First-principles data

compound & space group & theory & remark & result & measured \\
\hline
CrAsS & #29 & r2SCAN meta-GGA & - & maximum on-site magnetic moment 2.85 μ_B; volume magnetization μ$_{0M}$ 0.66 T; FM stabilisation energy against the most favourable competing order 38 meV per magnetic atom & - \\
manganese chromium sulfide (Mn$_4$CrS$_5$) & #82 & r2SCAN+rVV10 & - & maximum on-site magnetic moment 4.10 μ_B; volume magnetization μ$_{0M}$ 0.00 T; FM stabilisation energy against the most favourable competing order -169 meV per magnetic atom & - \\
strontium nickel oxide (SrNi$_3$O$_6$) & #12 & r2SCAN+rVV10 & - & maximum on-site magnetic moment 1.60 μ_B; volume magnetization μ$_{0M}$ 0.00 T; FM stabilisation energy against the most favourable competing order -7.7 meV per magnetic atom & - \\
lanthanum manganese rhodium oxide (LaMn$_3$Rh$_4$O$_{12}$) & #204 & DFT (PBE) & - & maximum on-site magnetic moment 3.13 μ_B; volume magnetization μ$_{0M}$ 0.00 T; FM stabilisation energy against the most favourable competing order -24 meV per magnetic atom & - \\
U$_2$Ir$_3$Zn$_{14}$ intermetallic & #166 & DFT (PBE) & - & maximum on-site magnetic moment 2.33 μ_B; volume magnetization μ$_{0M}$ 0.00 T; magnitude of the spin polarisation P at the Fermi energy 0.0 %; FM stabilisation energy against the most favourable competing order -13 meV per magnetic atom & - \\
LiCuMn3S4 & Pban & DFT (PBE) & - & maximum on-site magnetic moment 3.66 μ_B; volume magnetization μ$_{0M}$ 0.00 T; FM stabilisation energy against the most favourable competing order -545 meV per magnetic atom & - \\
sodium gadolinium sulfide (NaGdS$_2$) & #166 & r2SCAN meta-GGA & - & maximum on-site magnetic moment 6.97 μ_B; volume magnetization μ$_{0M}$ 0.00 T; FM stabilisation energy against the most favourable competing order -2 meV per magnetic atom & saturation moment per atom = 1.8 μB (powder, 0.5 K, SQUID magnetometry) \\
cobalt oxide (Co$_3$O$_4$) & #65 & r2SCAN+U+rVV10 & - & maximum on-site magnetic moment 2.38 μ_B; volume magnetization μ$_{0M}$ 0.00 T; magnitude of the spin polarisation P at the Fermi energy 0.0 %; FM stabilisation energy against the most favourable competing order -5 meV per magnetic atom & Co3O4 (spinel): ordered moment = 3.26 μB (for Co, 4.2 K, tetrahedral Co2+ site) \\
nickel chromium fluoride (NiCrF$_6$) & #148 & r2SCAN meta-GGA & - & maximum on-site magnetic moment 1.79 μ_B; volume magnetization μ$_{0M}$ 0.00 T; FM stabilisation energy against the most favourable competing order -87 meV per magnetic atom & - \\
CoSiSb & Pmn21 & r2SCAN meta-GGA & the magnetic order is undecided & maximum on-site magnetic moment 0.47 μ_B; volume magnetization μ$_{0M}$ 0.08 T; magnitude of the spin polarisation P at the Fermi energy 1 %; FM stabilisation energy against the most favourable competing order 0.0 meV per magnetic atom & - \\
Cs$_8$Co$_2$S$_5$Cl$_3$ & #8 & r2SCAN+rVV10 & the magnetic order is undecided & maximum on-site magnetic moment 2.28 μ_B; volume magnetization μ$_{0M}$ 0.00 T; FM stabilisation energy against the most favourable competing order -97 meV per magnetic atom & - \\
FeCo$_3$ intermetallic & #225 & r2SCAN meta-GGA & - & maximum on-site magnetic moment 2.94 μ_B; volume magnetization μ$_{0M}$ 2.24 T; magnitude of the spin polarisation P at the Fermi energy 71 %; FM stabilisation energy against the most favourable competing order 290 meV per magnetic atom & - \\
MnSiB & Cmcm & r2SCAN meta-GGA & - & maximum on-site magnetic moment 2.00 μ_B; volume magnetization μ$_{0M}$ 0.00 T; magnitude of the spin polarisation P at the Fermi energy 0.0 %; FM stabilisation energy against the most favourable competing order -20 meV per magnetic atom & - \\
MnFe2TiO6 & R3 & r2SCAN+U & - & maximum on-site magnetic moment 4.10 μ_B; volume magnetization μ$_{0M}$ 0.56 T; FM stabilisation energy against the most favourable competing order -142 meV per magnetic atom & - \\
EuPt3Cu2 & P6/mmm & r2SCAN meta-GGA & - & maximum on-site magnetic moment 6.71 μ_B; volume magnetization μ$_{0M}$ 0.77 T; magnitude of the spin polarisation P at the Fermi energy 58 %; FM stabilisation energy against the most favourable competing order 7 meV per magnetic atom & - \\
lithium chromium vanadium fluoride (LiCrVF$_6$) & #149 & PBE+U & - & maximum on-site magnetic moment 2.55 μ_B; volume magnetization μ$_{0M}$ 0.69 T; FM stabilisation energy against the most favourable competing order 10 meV per magnetic atom & - \\